Computed values

r²SCAN gives SrSeO4 (space group I4_1/a) (-2.25% biaxial (001) strain at constant perpendicular cell length) a lowest Γ-point phonon frequency excluding acoustic modes (imaginary reported as negative) of 102.8 cm^-1, a mean electronic dielectric constant ε∞ of 3.013, a mean long-wavelength refractive index of 1.736 and a birefringence Δn (ne − no) of -0.009. PBEsol predicts that RbScTe2 (space group R-3m) (uniaxial strain ε = +1% along [1-100]) (remark: doubtful) has a static relative permittivity of 16.1. r2SCAN+D3(BJ) gives TiMoS2Te2 (space group P3m1) (applied [11-20]–[0001] shear of +4.5%) a lowest Γ-point phonon frequency excluding acoustic modes (imaginary reported as negative) of 20.15 cm^-1. optB88-vdW gives ordered Mn2RuAl1.5Ga1.5 (space group I4/mmm) an average DOS within approximately ±0.4 eV of the Fermi level of 0.787 states/eV per atom, a spin polarisation near the Fermi level of -47.00 % and a maximum atom-resolved spin moment of 2.482 μ_B. HSE06 predicts that cubic BAs (space group F-43m) (+3% uniaxial strain along [001]) has a calculated Eg^dir of 3.901 eV, an E_strain of 10.19 meV/atom and a uniaxial stress σ (positive in tension) of 8.073 GPa. When unstrained BAs (F-43m) is measured, the smallest direct gap is 4.12 eV (298 K, ellipsometry). WC predicts that K2SiCl6 (space group Fm-3m) has a calculated Eg^dir of 2.809 eV. v2-sregTM gives HfVI6 (space group P-31m) (remark: not the ground state) a magnetic moment per atom of 0.38 μ_B/atom. PBEsol predicts that wolframite-type NiMoO4 (+1% (010) biaxial strain) (remark: not the ground state) has a maximum atom-resolved spin moment of 1.482 μ_B, an E_strain of 1.777 meV/atom and an average in-plane stress (tensile positive) of 2.773 GPa. In the lab, unstrained NiMoO4 (C2/m) shows an ordered moment of 1.45 μB (for Ni, 1.5 K, neutron powder diffraction). r²SCAN predicts that Y2MnRu3Si4 (space group C222) has a volumetric mass density of 6.527 g cm⁻³, a ⟨dNN⟩ of 2.513 Å, a lattice parameter a of 5.778 Å, a lattice parameter b of 9.883 Å, a c of 5.777 Å and an average bond length from Mn to its 4 closest atoms of 2.422 Å. PBEsol gives LaYMo2N6 (space group Amm2) (-1.5% biaxial strain in the (010) plane) (remark: doubtful) a mean electronic dielectric constant ε∞ of 10.16 and a mean long-wavelength refractive index of 3.188. MACE-MPA-0 (machine-learned potential) predicts that BaCu2SiS4 (space group I-42m) has a heat of formation of -0.87 eV atom⁻¹. r²SCAN predicts that BaSrYAsO6 (space group F-43m) has a volume per atom of 13.4 Å^3/atom. r²SCAN predicts that SnO2 (space group Pbca) (+1% (001) biaxial strain) (remark: without LO-TO splitting) has an ω_max(Γ) of 722 cm^-1. Experimentally, unstrained SnO2 (rutile (cassiterite), P42/mnm) has a highest zone-centre phonon of 773 cm⁻¹ (Raman). HSE12 gives TiIrRhPb (space group I-4m2) an average DOS within approximately ±0.2 eV of the Fermi level of 0.069 states/eV per atom. r²SCAN predicts that YSc2InN4 (space group Cmmm) (+1% (001) biaxial strain) has a lattice parameter a of 6.584 Å, a lattice parameter b of 9.473 Å, a c of 3.284 Å, a volumetric mass density of 5.670 g cm⁻³, a ⟨dNN⟩ of 2.320 Å and a shortest Sc–neighbor distance in the first coordination shell of 2.325 Å. PBEsol predicts that ordered Zr0.5Ti1.5Pd (space group Amm2) has a heat of formation of -0.45 eV atom⁻¹.